First-principles data

r2SCAN gives the orthorhombic Y2PtSi6(223) surface in Cmce a specific surface energy of 1.40 J/m².
In experiments on TiGe2 (Fddd), the volume is 15.97 Å³/atom (diffraction). LDA gives TiGe2 in Cmcm a cell volume per atom of 15.3 Å3/atom.
r2SCAN+rVV10 gives tetragonal NbTe4 in P4/mcc an enthalpy of formation of -0.37 eV/atom.
r2SCAN gives trigonal Ga2Ta3W3N9 in P31m a modulus of rigidity of 78 GPa and a Young's modulus of 200 GPa.
r2SCAN gives the (0001) surface of Fe3CoSi4 in R3 a specific surface energy of 2.28 J/m².
r2SCAN+rVV10 gives the trigonal CoTe3(2-1-11) surface in P-31m (NM calculation) a specific surface energy of 0.52 J/m².
r2SCAN gives a v_N (q = 0) center in monoclinic Li28Zr17N32 in Cm (under nitrogen-rich conditions) an E_form of 3.64 eV.
r2SCAN gives monoclinic Lu2NiGe6 in C2/m a magnetic moment per atom of 0.00 μ_B/atom.
r2SCAN+rVV10 predicts that triclinic Si4O5(BO3)2 in P1 has a bulk elastic modulus of 32 GPa.
r2SCAN gives the hexagonal TaSi2N4(0001) surface in P63/mmc a VBM depth below vacuum of 5.66 eV.
r2SCAN predicts that monoclinic Ca2Pt(OH)2S2 in C2/m has an enthalpy of formation of -1.73 eV/atom.
HSE06 gives sodalite-type Ca4Al6O13 a computed electronic band gap of 5.56 eV.
r2SCAN predicts that the (110) surface of Sr2MgSe2F2 in I4/mmm has a specific surface energy of 0.25 J/m².
Experimentally, Na2O (Fm-3m) has a bulk modulus of 55.6 GPa (synchrotron powder X-ray diffraction in a diamond anvil cell). r2SCAN predicts that antifluorite Na2O has a bulk elastic modulus of 53 GPa.
HSE06 predicts that rhombohedral SbB3O6 in R32 has an enthalpy of formation of -2.17 eV/atom.
r2SCAN+rVV10 gives orthorhombic CrSiTeO8 in C2221 an enthalpy of formation of -1.77 eV/atom.
PBEsol gives the (100) surface of LaCo2P4 in I4/mmm (no spin) an E_vac − EF of 4.35 eV.
HSE06 gives hexagonal MgPtO2(OH)2 in P63/m a computed direct band gap of 3.65 eV.
r2SCAN predicts that LaW2SbO9 in C2/c has a theoretical density of 5.75 g cm⁻³, an energy relative to competing phases of 15 meV per atom and a cohesive energy per atom of 6.18 eV/atom.
a search for hops corrected in HSE06 (with a learned potential, which alone relaxed some or all structures) gives monoclinic Sc2HfO5 in C2/c (ion: H, by: interstitial, directions: 1) a HSE06-calculated migration energy Em of H_i along the easiest route of 0.99 eV.
r2SCAN predicts that tetragonal Sc33GeN31 in P4mm has a bulk elastic modulus of 198 GPa.
As measured, AgGa0.5In0.5Te2 (alloy, I-42d) has a band gap of 1.12 eV (film, 295 K, optical absorption edge). HSE06+D3 gives tetragonal Ag2InGaTe4 in I-4 a computed electronic band gap of 1.27 eV.
r2SCAN+rVV10 gives the cubic BaCuGe(210) surface in P213 a specific surface energy of 0.90 J/m².
HSE06 predicts that CaC2-III in C2/m has a computed electronic band gap of 3.59 eV.
r2SCAN gives hexagonal TiCuSn in P63mc a cell volume per atom of 16.8 Å3/atom.
HSE06 predicts that monoclinic Al4GeO8 in P21/c has a computed direct band gap of 5.85 eV and a computed band gap including spin-orbit coupling of 5.84 eV.
r2SCAN gives orthorhombic BaMg2N2 in Pnma an enthalpy of formation of -0.75 eV/atom.
r2SCAN+rVV10 predicts that Nd2Se2S in Pnma has a theoretical density of 6.23 g cm⁻³ and an energy relative to competing phases of 3 meV per atom.
r2SCAN gives Y5Ni10Al2 in Imm2 a theoretical density of 6.57 g cm⁻³, an energy relative to competing phases of 55 meV per atom, a cohesive energy per atom of 4.78 eV/atom and a DOS(EF) of 0.63 per eV per atom.
r2SCAN+U+rVV10 gives trigonal Cs4NdH2S2 in P-3m1 a cell volume per atom of 35.9 Å3/atom.
r2SCAN+rVV10 predicts that the monoclinic CuCdZnTe3(010) surface in Cm has an E_vac − EF of 5.45 eV.
r2SCAN predicts that the (010) surface of SrSc3HfInCON in Cmcm has a specific surface energy of 0.36 J/m².